the Na3Bi (110) surface (Fm-3m, no. 225) (10.8 Å film) was studied in DFT-r2SCAN, where its calculated smallest valence-to-conduction band gap at the same k-point equals 0.214 eV. In the lab, Na3Bi (6-layer polytype, P63/mmc) shows a band gap of 0.07 eV (film, 3 layers, 4.5 K, scanning tunnelling spectroscopy).
V_{Pd} (q = 0) in FePdSi4 (R-3m, no. 166) (24-atom cell) was studied in DFT-r2SCAN, where its mean radial shift ⟨Δr⟩ of the defect's first neighbours (negative if inward) equals -0.040 Å and its largest displacement of a host atom equals 0.179 Å.